Simulation summary

Q: What does hybrid DFT (HSE06) give for tetragonal inverse spinel Mg₂O₄Sn?
A: The calculated least direct gap is 4.86 eV and the calculated band gap with spin-orbit coupling is 4.75 eV.

Q: What does r²SCAN+U give for AsCu₇La₈O₂₄ (Pm-3m)?
A: The density is 7.28 g/cm³ and the states at Fermi level is 0.102 per eV per atom.

Task: estimate the hybrid DFT (HSE06) result for CaCrLaMoO₆ (Pc).
Answer: formation energy -2.7 eV/atom

Task: estimate the DFT (r2SCAN) result for InNTiZr (P6₃mc).
Answer: volume 16 Å³/atom

Q: What does r²SCANh give for CdP₄Si₂Zn (I-4)?
A: The volume is 20 Å³/atom.

Q: What does r²SCAN+D4 give for AlGeTe (R-3m)?
A: The shear modulus is 20 GPa and the Young's modulus is 48 GPa.

Experimentally, MgFe2O4 (Fd-3m) has a formation enthalpy of -1427 kJ/mol (magnesioferrite, 298.15 K).
Q: What does hybrid DFT (HSE06) give for MgFe2O4 (Fd-3m)?
A: The formation energy is -2.0 eV/atom.

Task: estimate the r²SCAN+rVV10 result for the (130) surface of CsHgSbSe3 (Cmc21).
Answer: ionization energy 4.5 eV

Q: What does vdW-DF-cx give for Pt₃S₄ (R-3m)?
A: The calculated band gap is 0.0 eV.

Task: estimate the DFT (r2SCAN) result for Si₃Ti₂Zr₃ (P6₃/mcm).
Answer: bulk modulus 139 GPa

Q: What does hybrid DFT (HSE06) give for Ge₃SSe₂ (C2/m)?
A: The calculated least direct gap is 0.16 eV and the calculated band gap with spin-orbit coupling is 0.13 eV.

Q: What does DFT (r2SCAN) give for the Au₂La₅(3 1 2) surface (C2/c) (remark: perhaps lowered by a distortion)?
A: The surface energy is 0.8 J/m2.

Task: estimate the DFT (PBEsol) result for CoNi₂Ti (Amm2).
Answer: formation energy -0.4 eV/atom

Q: What does r²SCAN+rVV10 give for LaAuGe (P63mc)?
A: The shear modulus is 45 GPa and the Young's modulus is 115 GPa.

Q: What does DFT (r2SCAN) give for BaSc2Si3O10 (P21/m)?
A: The density is 3.93 g/cm³, the energy above competing phases is -6 meV/atom and the cohesive energy is 6.67 eV/atom.

Q: What does DFT (r2SCAN) give for Bi₂Se₅Sr₂ (P-3m1)?
A: The electronic permittivity by r2SCAN is 9.04.

Q: What does the study of doping limits (r²SCAN+rVV10, against HSE06's band edges) give for stannite CuZn2InS4 (I-42m)?
A: The n-type doping limit below the conduction-band bottom is 0.55 eV and the p-type doping limit above the valence-band top is 0.40 eV.

Q: What does DFT (r2SCAN) give for NiO₃PScSr₂ (P4/nmm)?
A: The shear modulus is 56 GPa and the Young's modulus is 142 GPa.

Experimentally, Ni2U (P63/mmc) has a volume of 14.69 Å³/atom (diffraction).
Q: What does DFT (r2SCAN) give for MgZn2-type Ni₂U?
A: The volume is 14 Å³/atom.

Q: What does hybrid DFT (HSE06) give for CaCs₁₂Hg₁₁Sb₁₂Se₃₆ (Cm)?
A: The formation energy is -0.6 eV/atom.

Q: What does HSE06 with spin-orbit coupling where it matters, over all directions give for calcite-type BInO₃?
A: The mean electron effective mass is 0.46 m_e.

Task: estimate the r²SCAN+rVV10 result for ordered Mg₀.₈Zn₀.₂O (C2/m).
Answer: calculated band gap 4.4 eV

Task: estimate the the study of a defect (r²SCAN+rVV10, against HSE06's band edges, with one trapped carrier's self-interaction removed) result for the point defect P_{Te} in CdMg₂Te₅Zn₂ (I-4m2).
Answer: defect's formation energy in mid-gap, under the growth that favours it 0.43 eV and defect's formation energy in mid-gap on its cheapest site, under the growth that favours it 0.43 eV

Q: What does DFT (r2SCAN) give for NaCuSe2 (P21/c)?
A: The density is 4.32 g/cm³, the energy above competing phases is 83 meV/atom and the cohesive energy is 3.04 eV/atom.

Q: What does DFT (r2SCAN) give for Cu2CdSnSeS3 (Cm)?
A: The density is 5.04 g/cm³, the energy above competing phases is 17 meV/atom and the cohesive energy is 3.44 eV/atom.

Task: estimate the r²SCAN+rVV10 result for BaRu₂Sb₂ (I4/mmm).
Answer: volume 24 Å³/atom

Q: What does the study of a defect (r²SCAN, against HSE06's band edges) give for the point defect Hᵢ in AsGe₂Hg₂P₃ (C2)?
A: The defect's formation energy in mid-gap, under the growth that favours it is 0.96 eV.

Q: What does DFT (r2SCAN) give for the (01-18) surface of MnNi4Zn3 (R-3m)?
A: The adsorption energy of H by r2SCAN is -0.801 eV, the adsorption energy of CO by r2SCAN is -1.97 eV and the adsorption energy of H less that of CO by r2SCAN is 1.17 eV.

Q: What does DFT (r2SCAN) give for BiMg₈Pd₄₀Sb₇ (I4/mmm)?
A: The net magnetic moment is 0.0 μB/atom.

Task: estimate the hybrid DFT (HSE06) result for Cu₃Ga₃Se₂Te₄ (C2).
Answer: calculated least direct gap 1.30 eV and calculated band gap with spin-orbit coupling 1.10 eV

Q: What does DFT (r2SCAN) give for the Ni₄O₉Ta₂(1 1 0) surface (Pbcn)?
A: The surface energy is 1.2 J/m2.

Task: estimate the DFT (r2SCAN) result for CuCoS4 (P21/c) (remark: the magnetic order is undecided).
Answer: largest atomic moment 0.78 μB, magnetisation 0.05 T, size of the spin polarisation at Fermi level 57 % and lead of parallel spins over the best other order 3 meV per magnetic atom